Computed values

When K2MgFe(CN)6 [No. 14] is calculated with r²SCAN, the average volume per atom is 15.6 A^3/atom. Measurements on it find a volume of 15.98 Å³/atom (298 K, diffraction).
We ran HSE on Cd2SnSiAs4 [I-4] and found that its net spin moment is 0.00 μB/atom.